DFT results

Task: estimate the r2SCAN+rVV10 result for half-Heusler InLiSi (temperature: 300).
Answer: lattice thermal conductivity along the most conductive direction at 300 K (BTE, r2SCAN) 11.90 W/(m·K), isotope-pure κph at T = 300 K, averaged over directions (BTE, r2SCAN) 11.99 W/(m·K), Γ_4ph/Γ_total of heat-carrying phonons (r2SCAN+vdW, 300 K) 10 %, mean free path above which phonons carry half of the heat at 300 K (Boltzmann transport, r²SCAN) 103.6 nm, aa component of the lattice thermal conductivity tensor at 300 K (BTE with r2SCAN force constants) 11.90 W/(m·K) and lattice thermal conductivity along the b axis at 300 K (BTE, r2SCAN) 11.90 W/(m·K)

Q: What does r2SCAN+rVV10, from the Fermi surface give for orthorhombic SnAg3?
A: The mean plasma energy ħω_p is 6.56 eV.

Q: What does r2SCAN+rVV10 give for beta-indium sesquiselenide?
A: The atomic volume is 25 Å³/atom.
In the lab, it shows a volume of 27.85 Å³/atom (diffraction).

Task: estimate the HSE06+D3 result for SnInAsSe (R3m).
Answer: calculated direct band gap 0.67 eV, mass per unit volume 5.49 g/cm³ and decomposition energy ΔEd (compound minus competing phases) 111 meV per atom

Task: estimate the r²SCAN result for zirconium titanate (ZrTiO4) (P2/c).
Answer: ΔHf -3.5 eV/atom
When ZrTiO4 (Pbcn) is measured, the formation enthalpy is -2024.1 kJ/mol, or -3.4964 eV/atom (298 K).

Task: estimate the rev-vdW-DF2 result for WSrON2 (Cc).
Answer: ΔHf -1.6 eV/atom

Q: What does r2SCAN+rVV10 give for HfSc2MgDy6Se11S3 (P2/m)?
A: The shear modulus of elasticity is 39 GPa and the Young's modulus E is 101 GPa.

Q: What does r²SCAN give for Zn12Cu3Y2Si2 (R-3m)?
A: The ΔHf is -0.3 eV/atom.

Q: What does r2SCAN, from the Fermi surface give for Au8Mg6La3Ca3LiTe6 (P4/nmm)?
A: The mean plasma energy ħω_p is 3.98 eV.

Task: estimate the r²SCAN result for CdLi2Cl4 (P4_122).
Answer: ΔHf -1.8 eV/atom

Task: estimate the r2SCAN+rVV10 result for AlGa3As4 (P3m1).
Answer: mass per unit volume 4.93 g/cm³, decomposition energy ΔEd (compound minus competing phases) 12 meV per atom and atomization energy per atom 3.61 eV/atom

Task: estimate the HSE result for HgMg2Te3 (P3m1) (carriers: both).
Answer: min[E_CB2(k) − E_CB1(k)] for k near the CBM (HSE06) 1.6 eV, minimum vertical separation between the two lowest conduction bands near the CBM (HSE06, up to 5 eV) 1.60 eV, smallest eigenvalue of the HSE06 hole effective mass tensor 0.20 mₑ, mh* in the heaviest direction (HSE06) 18.27 mₑ, HSE06 density-of-states hole mass mdh 0.57 mₑ and assured hole density-of-states effective mass (HSE06) 0.57 mₑ

Q: What does r2SCAN+U give for NbTiO4 (Pnc2)?
A: The atomic volume is 11 Å³/atom.

Task: estimate the HSE result for ZrSn2O6 (Cmmm) (temperature: 300).
Answer: maximum directional lattice thermal conductivity κ_lat at T = 300 K (BTE with HSE06 force constants) 39.10 W/(m·K), orientation-averaged phonon thermal conductivity at 300 K excluding phonon-isotope scattering (BTE with the HSE06 hybrid functional) 29.18 W/(m·K), proportion of heat-carrying phonon scattering due to 4-phonon interactions at 300 K (Peierls-Boltzmann equation, HSE06 hybrid functional) 4.0 %, Λ50 at 300 K (phonon BTE, HSE06) 65.2 nm, a-axis lattice thermal conductivity at 300 K (BTE, HSE06) 22.89 W/(m·K) and lattice contribution to the thermal conductivity along b at 300 K (Boltzmann transport, HSE06 hybrid functional) 22.83 W/(m·K)

Task: estimate the r2SCAN+rVV10 result for the (102) surface of defect chalcopyrite HgGa2S4 (I-4).
Answer: E_surf 0.7 J/m²

Task: estimate the GGA-PBEsol result for AlV3Ta2 (P6_3/mmc).
Answer: mass per unit volume 10.18 g/cm³, decomposition energy ΔEd (compound minus competing phases) 10 meV per atom and DOS(EF) 1.02 per eV per atom

Task: estimate the Boltzmann equation in r2SCAN+U result for CuAgO2 (C2/m).
Answer: coherence fraction κC/κL at 300 K (r2SCAN+U, BTE) 1.51 % and average phonon linewidth-to-frequency ratio at 300 K from the Boltzmann transport equation with r2SCAN+U 2.61 %

Q: What does r²SCAN give for Ga7Fe16Sc6Si (Fm-3m)?
A: The shear modulus of elasticity is 44 GPa and the Young's modulus E is 116 GPa.

Q: What does an index that was given by hand give for Bi4AsO4Te (Cmmm) (gap: HSE06) (remark: with an index that was given by hand)?
A: The two-pitch best-focus delta of the mask is 6.0 nm, the layer thickness d (OD = 3, λ = 193 nm) is 54 nm, the dense-line contrast of the mask is 96.1 %, the film refractive index at 193 nm is 1.90 and the k_film(193 nm) is 1.97.

Q: What does r²SCAN give for MgCu2O4 (I4_1/a)?
A: The atomic volume is 10 Å³/atom.

Q: What does r²SCAN give for the Pt5Ba(11-21) surface (P6/mmm)?
A: The E_surf is 1.5 J/m².

Task: estimate the derived from Eliashberg theory (on r2SCAN's linear response, with PBEsol's spin-orbit correction) result for Ti3HfN4 (Pm-3m) (spin-orbit: if heavy).
Answer: Jd (clean limit) 217 MA/cm²

Q: What does Boltzmann equation in the hybrid HSE06 give for AlGaO3 (R-3) (temperature: 300)?
A: The average lattice thermal conductivity at 300 K (HSE06) is 15.7 W/(m·K), the phonon thermal conductivity κph in the direction where it is lowest, from the Boltzmann equation with HSE06 at 300 K is 15.00 W/(m·K), the ratio of κL along the most conductive direction to that along the least conductive at 300 K (Boltzmann transport, HSE06) is 1.14, the HSE06 mean relative line width of the phonon modes at 300 K from the Peierls-Boltzmann equation is 1.30 % and the ratio of coherences' conductivity κC to total lattice thermal conductivity at 300 K (Boltzmann equation, HSE06) is 3.00 %.

Task: estimate the Boltzmann equation in PET-MAD, on a structure that the potential relaxed and DFT didn't result for CuTeSeI (P2_1/c) (temperature: 300).
Answer: wave-like tunneling fraction of κL at 300 K from the Boltzmann transport equation with a machine learning potential 6.33 %, 4-phonon scattering normalised by total scattering for heat-transporting modes at 300 K (phonon Boltzmann equation, MLFF) 10.6 %, MLIP-BTE mean free path Λ50 at 50% thermal conductivity accumulation at 300 K 18.1 nm, 300 K lattice thermal conductivity (LTC) along a from the Peierls–Boltzmann equation using a machine-learned potential 1.27 W/(m·K), lattice contribution to the thermal conductivity along b at 300 K (Boltzmann transport, ML interatomic potential) 1.22 W/(m·K) and κL along c at 300 K (MLIP-BTE) 0.53 W/(m·K)